Calculated properties

r2SCAN+U gives CrO (Cmcm) a net magnetic moment of 0.00 μB per atom.
HSE06 with spin-orbit coupling predicts that Li2SiAs2 (I-42d) has a calculated band gap of 1.89 eV.
DFT-r2SCAN gives Al2Hf (Fd-3m) a formation energy of -0.51 eV per atom.
r2SCAN+U predicts that VSn3Sr4O12 (P2_1/c) has a formation energy of -2.65 eV per atom.
a learned potential, Reuss's bound at 300 K, on a structure that the potential relaxed and DFT didn't gives ZnNiGe (F-43m) a Reuss bulk modulus at 300 K by a learned potential of 112.2 GPa.
DFT-r2SCAN predicts that Zn2BaF6 (P6_3/mcm) has an electronic permittivity by r2SCAN of 2.22.
DFT-r2SCAN gives AgCsO (P-6m2) a formation energy of -0.69 eV per atom.
r2SCAN+rVV10 gives FeCl4 (Cmmm) a formation energy of -0.82 eV per atom.
As measured, BN (hexagonal (h-BN), P63/mmc) has a smallest direct gap of 6.4 eV (film, 300 K, photocurrent spectroscopy). DFT-HSE06 gives w-BN a calculated least direct gap of 9.96 eV.
r2SCAN+rVV10 gives NO2OsF6 (Cmmm) a net magnetic moment of 0.00 μB per atom.
DD-RSH-CAM with spin-orbit coupling predicts that ZnBa2N2 (I4/mmm) has a calculated excess of the least direct gap over the band gap by DD-RSH-CAM of 0.11 eV.
r2SCANh gives Sn2MgCaP4 (I-4) a calculated band gap of 2.10 eV.
r2SCAN+rVV10 predicts that KGeCl3 (P2_12_12_1) has a volume of 27.8 Å³ per atom.
DFT-PBE gives VCrLiF6 (P-31c) a largest atomic moment of 2.82 μB, a magnetisation of 0.70 T and a lead of parallel spins over the best other order of 33 meV per magnetic atom.
DFT-HSE06 predicts that Mg3CaSe4 (P3m1) has a calculated band gap of 1.78 eV.
r2SCAN+rVV10 predicts that NaGeCl3 (R3c) has a density of 2.41 g/cm³ and a cohesive energy of 3.24 eV/atom.
r2SCAN+rVV10 gives BaSiO3 (Pbcm) a shear modulus of 45 GPa and a Young's modulus of 112 GPa.
DFT-r2SCAN predicts that BeGeN2 (Pna2_1) has a density of 4.96 g/cm³, an energy above competing phases of -161 meV/atom and a cohesive energy of 5.08 eV/atom.
DFT-r2SCAN predicts that Mo2CrB6 (P6/mmm) has a net magnetic moment of 0.00 μB per atom.
r2SCAN+rVV10 predicts that La2TeI2 (R-3m) has a bulk modulus of 22 GPa.
DFT-r2SCAN gives Sc4Ru7Ge6 (Im-3m) a volume of 15.7 Å³ per atom.
DFT-r2SCAN gives RuEu2H6 (Fm-3m) a largest atomic moment of 6.76 μB, a magnetisation of 1.57 T and a lead of parallel spins over the best other order of 14 meV per magnetic atom.
In experiments on TaHfC2 (alloy, Fm-3m), the Young's modulus is 523.8 GPa. DFT-PBE gives TaHfC2 (R-3m) a shear modulus of 207 GPa and a Young's modulus of 499 GPa.
r2SCAN+D4 predicts that Si2Br5 (P-1) has a density of 3.13 g/cm³.